Calculated properties

- ZrHfN2 (P4/mmm), (110) surface, 6.8 Å film: DFT-r2SCAN calculated VBM–CBM gap 0.0 eV
- AlB₃P₂As₂ (R3m, No. 160): DFT-HSE06 calculated largest energy gap near the Fermi level 0.942 eV, calculated ε(lowest unoccupied) − ε(highest occupied) 0.942 eV
- tin dioxide(0001) surface (P3₂21, No. 154), t_film = 8.5 Å: DFT-PBE surface energy per unit area 0.4 J m⁻²
- InGaS₃ (R3c, No. 161): SCAN (remark: doubtful: it includes the strain energy of another functional's geometry) heat of formation -0.6 eV/atom
- ordered Sn₀.₅Ge₀.₅(110) surface (F4̄3m, No. 216), slab thickness 8.6 Å, H-passivated: PBE+D3(BJ) E_surf with the bulk solid and H₂ molecules as reference states 0.566 J m⁻²
- anhydrite (calcium sulfate), (100) facet, t_film = 7.0 Å: DFT-PBEsol surface energy per unit area 0.3 J m⁻²
- Ti₂NbN₃(001) surface (Immm, No. 71), t_film = 4.5 Å: DFT-r2SCAN work function 3.3 eV
- HfSi₃O₈ (C2/m, No. 12), N on the O site (NO) (site 1 of 3), 6.25% N doping: DFT (LDA) cell spin magnetic moment 1 Bohr magnetons, maximum spin magnetic moment on a single atom 0.552 Bohr magnetons
- HfPtSi(010) surface (Pnma, No. 62), t_film = 3.9 Å: DFT-PBE work function 4.5 eV
- Al₄HfZrC₅ (R3m, No. 160), neutral Al monovacancy (VAl) (site 1 of 4), relative to the pure elements, supercell of 33 atoms: TPSS (remark: doubtful: it includes the strain energy of another functional's geometry) formation energy 5.8 eV
- B20 manganese monosilicide (P2₁3, No. 198): DFT-PBE volume per atom 12 Å3/atom [observed: volume 11.82 Å³/atom (diffraction)]
- cadmium telluride(110) surface, t_film = 6.8 Å: revPBE+D3 (remark: doubtful: it includes the strain energy of another functional's geometry) surface energy per unit area 0.4 J m⁻²